DFT results

rhombohedral ordered MoS0.5SeTe0.5 (space group R3m, no. 160), -1.2% biaxial strain in the (0001) plane / r2SCAN+D3(BJ) / lattice constant a 3.285 Å / lattice constant c 39.41 Å / density 6.892 g/cm³ / mean distance to the nearest neighbour 2.513 Å / shortest distance from S to its first shell of neighbours 2.419 Å / longest distance from S to its first shell of neighbours 2.419 Å
cubic Fr2AgGaF6 (space group Fm-3m, no. 225), -0.75% biaxial strain in the (111) plane / HSE / lattice constant a 8.976 Å / density 6.775 g/cm³ / mean distance to the nearest neighbour 2.234 Å / shortest distance from F to its first shell of neighbours 1.917 Å / longest distance from F to its first shell of neighbours 1.917 Å / strain normal to the (111) plane 0.682 %
orthorhombic In5GaP4Sb2 (space group C222, no. 21) / r²SCAN / lattice constant a 6.042 Å / lattice constant b 18.13 Å / lattice constant c 6.043 Å / density 5.073 g/cm³ / mean distance to the nearest neighbour 2.548 Å / mean distance from P to its 4 nearest neighbours 2.548 Å
rock-salt BaO (space group Fm-3m), at 4 GPa / r²SCAN / lattice constant a 5.457 Å / density 6.266 g/cm³ / mean distance to the nearest neighbour 2.729 Å / shortest distance from Ba to its first shell of neighbours 2.729 Å / longest distance from Ba to its first shell of neighbours 2.729 Å / change in volume -4.614 % [measured: BaO (Fm-3m) at ambient pressure: a = 5.52 Å; BaO (rock salt, Fm-3m) at ambient pressure: density = 6.001 g/cm³ (296 K, X-ray density)]
hexagonal SrPdSb (space group P6_3/mmc, no. 194) / r²SCAN / lattice constant a 4.526 Å / lattice constant c 9.290 Å / density 6.364 g/cm³ / mean distance to the nearest neighbour 2.907 Å
tetragonal SrScIn (space group P4/nmm, no. 129) / r²SCAN / lattice constant a 5.034 Å / lattice constant c 7.664 Å / density 4.230 g/cm³ / mean distance to the nearest neighbour 3.116 Å / mean distance from In to its 4 nearest neighbours 2.968 Å
triclinic RbLi2InBr5Cl (space group P1, no. 1), at 1 GPa / r²SCAN / lattice constant a 6.636 Å / lattice constant b 6.668 Å / lattice constant c 8.591 Å / density 3.574 g/cm³ / mean distance to the nearest neighbour 2.659 Å / shortest distance from Rb to its first shell of neighbours 3.162 Å
open-framework Si (Si24) (space group Cmcm), -1% biaxial strain in the (010) plane / HSE / lattice constant a 3.791 Å / lattice constant b 10.73 Å / lattice constant c 12.56 Å / density 2.190 g/cm³ / mean distance to the nearest neighbour 2.334 Å / shortest distance from Si to its first shell of neighbours 2.333 Å [measured: Si (Cmcm): a = 3.818, b = 10.692, c = 12.637 Å (powder X-ray diffraction, on the paper's own axes); unstrained Si (Si24, Cmcm): density = 2.163 g/cm³]
trigonal SnPtSSe3 (space group P3m1, no. 156) / r2SCAN+D3(BJ) / lattice constant a 3.728 Å / lattice constant c 11.52 Å / density 6.983 g/cm³ / mean distance to the nearest neighbour 2.568 Å
hexagonal Ca2NCl (space group P6_3/mmc, no. 194) / r²SCAN / lattice constant a 3.650 Å / lattice constant c 13.23 Å / density 2.821 g/cm³ / mean distance to the nearest neighbour 2.569 Å
chalcopyrite ZnGeAs2 / r²SCAN / lattice constant a 5.673 Å / lattice constant c 11.20 Å / density 5.304 g/cm³ / mean distance to the nearest neighbour 2.444 Å [measured: a = 5.672, c = 11.153 Å (chalcopyrite, 298 K), density = 5.32 g/cm³ (chalcopyrite)]
Hf2Zr2S3Se5 (space group P3m1), -1.5% biaxial strain in the (0001) plane / r2SCAN+D3(BJ) / lattice constant a 3.668 Å / lattice constant c 24.44 Å / density 6.010 g/cm³ / mean distance to the nearest neighbour 2.603 Å / shortest distance from Hf to its first shell of neighbours 2.536 Å / longest distance from Hf to its first shell of neighbours 2.662 Å